DFT results

- AgAlTe2 (I-42d), at 1.5 GPa: r2SCAN volume 29.8 Å³ per atom; vs lab value: AgAlTe2 (I-42d) at ambient pressure: volume 29.31 Å³/atom (diffraction)
- VNi3Si2 (P-6m2): MACE-MPA-0 (machine-learned potential) volume 11.5 Å³ per atom
- AlCaCl6 (Fm-3m, cubic): LDA volume 29.5 Å³ per atom
- Al5AgTi4 (P4/mmm, tetragonal): vdW-DF3-opt1 volume 16.0 Å³ per atom
- CrCaO2 (P4/mmm, tetragonal): TPSS (remark: not the ground state) volume 12.0 Å³ per atom
- B8 BaO, (10-10) in-plane biaxial strain of -1%: r2SCAN volume 20.3 Å³ per atom
- In5BP4Sb2 (Pm): BEEF-vdW volume 26.8 Å³ per atom
- 15R-SiC, uniaxial strain ε = +0.8% along [1-100]: MEAM (force field) volume 10.4 Å³ per atom; vs lab value: unstrained SiC (P3m1): volume 10.33 Å³/atom (diffraction)
- SbN9 (R-3, rhombohedral): LDA volume 12.9 Å³ per atom
- wolframite InTaO4 (P2/c): PBEsol volume 12.1 Å³ per atom; vs lab value: volume 11.98 Å³/atom (diffraction)
- SnMg3Ge5P6 (Cm, monoclinic): r2SCAN volume 19.3 Å³ per atom
- ordered Mg0.5Cd0.5CoTe2 (I-4m2, tetragonal): r2SCAN volume 23.4 Å³ per atom
- Ni2CoMoSi5 (Imm2, orthorhombic), (100) in-plane biaxial strain of -1%: r2SCAN volume 13.1 Å³ per atom
- BiTe2 (C2/m, monoclinic): PET-OMat-S (machine-learned potential) volume 35.7 Å³ per atom
- Hg2RaP2 (P-3m1, trigonal): PBEsol volume 25.9 Å³ per atom
- AuPt2Sr6 (P-31m, trigonal), (0001) in-plane biaxial strain of +2.4%: optB88-vdW volume 38.8 Å³ per atom
- Ba3V2O8 (R-3m), -2% biaxial strain in the (0001) plane: HSE06 volume 15.5 Å³ per atom; vs lab value: unstrained Ba3V2O8 (R-3m): volume 15.70 Å³/atom (diffraction)
- Ni6PdIr2Mn3 (Pmm2, orthorhombic): HSE06 (remark: doubtful) volume 13.0 Å³ per atom
- ZnN (F-43m, cubic): r2SCAN volume 11.7 Å³ per atom
- Cu4Mg4LaCa (P-1, triclinic): HSE06 volume 22.1 Å³ per atom
- InAgSe2 (R-3m, rhombohedral), uniaxial strain ε = +1% along [11-20]: PBEsol volume 21.7 Å³ per atom; vs lab value: unstrained InAgSe2 (I-42d): volume 27.27 Å³/atom (diffraction)
- Co2MoCrTi4 (P4/mmm, tetragonal): PBEsol volume 13.5 Å³ per atom
- Al3Co2Fe3 (R3m, rhombohedral): PBEsol volume 11.1 Å³ per atom
- Ga2Al2N2PAs (Amm2, orthorhombic), Amm2-ordered, unlike-pair fraction 67%: PBEsol volume 15.5 Å³ per atom
- Cd2HgSe2Te (P3m1): SCAN volume 30.6 Å³ per atom
- PdNi5 (P4/mmm, tetragonal): EAM (force field) volume 11.6 Å³ per atom
- C4HClN2S2 (P2_1/c, monoclinic), at 1 GPa: HSE06+D3(BJ) volume 15.0 Å³ per atom; vs lab value: C4HClN2S2 (P21/c) at ambient pressure: volume 16.40 Å³/atom (100 K, diffraction)
- CaS2C2O6F6 (R-3), +1.2% biaxial strain in the (0001) plane: r²SCAN+D3(BJ) (remark: doubtful: the pseudopotential, basis or grid may have caused an error) volume 14.8 Å³ per atom
- SnSi4Ge4C (Cm, monoclinic), (100) in-plane biaxial strain of +0.75%: HSE06 volume 20.1 Å³ per atom
- IrFe5 (P4/mmm, tetragonal): MACE-MPA-0 (machine-learned potential) volume 12.4 Å³ per atom
- PdCu2PtLa4 (Pmm2, orthorhombic): PET-OMat-S (machine-learned potential) volume 25.6 Å³ per atom
- zincblende MgTe, at 3 GPa: r2SCAN volume 31.5 Å³ per atom; vs lab value: MgTe (P63mc) at ambient pressure: volume 33.00 Å³/atom (diffraction)